## rock salt InTe (110) surface, 11.1 Å thick film
DFT (PBE) results
work function Φ: 4.40 eV

## tetragonal AlCuNi (100) surface (space group I4mm), 5.9 Å thick film
DFT (PBEsol) results
remark: doubtful
electronic density of states near the Fermi level (within about 0.2 eV): 0.507 states/eV per atom

## trigonal CdO2Zn (space group P3m1), neutral vacancy on the cadmium sublattice, 36-atom supercell
PBEsol+D3(BJ) results
remark: doubtful: the moment doesn't fit the electron count, so bands are partly filled on this k-mesh
total magnetic moment per cell: 1.867 Bohr magnetons
maximum local spin moment: 0.255 Bohr magnetons

## trigonal GeMgN2 (space group P3m1), +2% biaxial strain in the (0001) plane, indexed on the ordered cell
B3LYP results
calculated largest spacing between adjacent energy levels near the Fermi level: 1.577 eV
calculated ε(lowest unoccupied) − ε(highest occupied): 1.577 eV
expt.: GeMgN2 (Pna21): band gap 4.28 eV (film, optical transmittance)

## B2Al2AsPSb2 (space group R3m)
PW91 results
hole conductivity effective mass (directional harmonic mean): 0.247 m₀

## hexagonal Mg3Sn (0001) surface (space group P63/mmc), 15.6 Å thick film
DFT (PBE) results
work function Φ: 3.68 eV

## monoclinic AlMn2Sb (space group P21)
DFT (PBE) results
electronic density of states near the Fermi level (within about 0.2 eV): 0.511 states/eV per atom
spin polarisation in the vicinity of the Fermi level: -42.50 %
maximum local spin moment: 2.346 Bohr magnetons

## tetragonal MoS3 (space group P4/ncc)
rev-vdW-DF2 results
calculated energy gap: 0.83 eV

## rhombohedral AlO3Y (space group R-3c)
DFT (PBEsol) results
calculated smallest valence-to-conduction band gap at the same k-point: 5.112 eV

## trigonal SSe7W4 (space group P3m1), neutral hydrogen interstitial defect, 36-site supercell, all Δμ = 0 relative to the elemental phases
PBE+D3(BJ) results
defect formation energy: 1.16 eV

## trigonal Ca2HN (10-10) surface (space group P-3m1), 9.0 Å thick film
vdW-DF-C09 results
ionization energy: 2.29 eV

## monoclinic AlIn5N2Sb4 (space group Pm)
DFT-LDA results
electronic density of states near the Fermi level (within about 0.4 eV): 0.188 states/eV per atom

## monoclinic Ge2Si2TiZr (100) surface (space group C2), 4.4 Å thick film
DFT (PBEsol) results
specific surface energy: 1.50 J m⁻²

## monoclinic Ga3Ge4Te4Tl (space group Cm), free-standing 2D crystal, 2 monolayers
PBE+D3(BJ) results
average nearest-neighbour interatomic distance: 2.548 angstrom
vertical distance between the top and bottom atoms: 20.31 angstrom
average spacing between adjacent layers: 11.69 angstrom

## BaMg2Tl (space group Fm-3m), Hg substituting for Tl, 1 in 8
r2SCAN+D4 results
remark: doubtful: it includes the strain energy of another functional's geometry
substitution energy: -0.15 eV

## diamond (C), (111) facet, hydrogen-terminated film, 4.1 Å thick
DFT (PBEsol) results
remark: doubtful
calculated energy gap: 4.48 eV
expt.: bulk C (diamond, Fd-3m): band gap 5.45 eV

## trigonal Cr3N6Nb2Ta (space group P31m)
r2SCAN meta-GGA results
electronic density of states near the Fermi level (within about 0.4 eV): 0.450 states/eV per atom
spin polarisation in the vicinity of the Fermi level: 1.81 %
maximum local spin moment: 2.236 Bohr magnetons
ΔE_mix vs. P3m1 NbCrN2 and P3m1 TaCrN2: -2.513 meV per atom

## orthorhombic CCoMnTe (space group Pmn21), phosphorus atom occupying a carbon lattice site, 1/8 substitution
DFT (PBEsol) results
electronic density of states near the Fermi level (within about 0.4 eV): 0.665 states/eV per atom
spin polarisation in the vicinity of the Fermi level: -11.44 %
total magnetic moment per cell: 16.02 Bohr magnetons
maximum local spin moment: 2.288 Bohr magnetons

## body-centered cubic Mo (111) surface, 6.3 Å thick film
SCAN results
electronic density of states near the Fermi level (within about 0.2 eV): 0.985 states/eV per atom

## Y3Sc4N7 (space group C2/m)
DFT (PBE) results
lattice constant a: 11.01 angstrom
unit-cell edge length b: 3.314 angstrom
c-axis length: 9.965 angstrom
density: 5.000 g cm⁻³
average nearest-neighbour interatomic distance: 2.298 angstrom
β (conventional cell): 95.88 deg

## orthorhombic Ge2HfTi (space group Amm2)
PET-MAD-S 1.6 (machine-learned potential) results
ΔE_f: -0.45 eV/atom

## CrB, (001) film, about 9 Å thick, with Mo for the outermost Cr
r2SCAN meta-GGA results
calculated energy gap: 0.00 eV

## delafossite CuLaO2, phosphorus atom occupying an oxygen lattice site, 1/16 substitution
PBE+U results
total magnetic moment per cell: 1 Bohr magnetons
maximum local spin moment: 0.465 Bohr magnetons

## trigonal S3SeW2 (space group P3m1)
PBE+D3(BJ) results
lattice constant a: 6.368 angstrom
c-axis length: 12.30 angstrom